{"compound": "Ni9O14", "space_group": "P-1, No. 2", "method": "r2SCANh", "maximum local moment m_max [μB]": 1.60, "saturation magnetic polarisation Js [T]": 0.00, "FM stabilisation energy against the most favourable competing order [meV per magnetic atom]": -5}
{"compound": "Co2B", "space_group": "I4/mcm", "method": "DFT-r2SCAN", "maximum local moment m_max [μB]": 1.43, "Fermi-level spin polarization magnitude [%]": 46, "FM stabilisation energy against the most favourable competing order [meV per magnetic atom]": 46, "experimental value": "ordered moment 0.76 μB (tetragonal I4/mcm, for Co, magnetization)"}
{"compound": "ZrTiSi", "space_group": "I4/mmm, No. 139", "method": "DFT-r2SCAN", "maximum local moment m_max [μB]": 0.67, "saturation magnetic polarisation Js [T]": 0.00, "Fermi-level spin polarization magnitude [%]": 0.00, "FM stabilisation energy against the most favourable competing order [meV per magnetic atom]": -10.2}
{"compound": "Ba4CaO4", "space_group": "I4/m, No. 87", "method": "DFT-r2SCAN", "remark": "the magnetic order is undecided", "maximum local moment m_max [μB]": 0.03, "saturation magnetic polarisation Js [T]": 0.05, "Fermi-level spin polarization magnitude [%]": 31}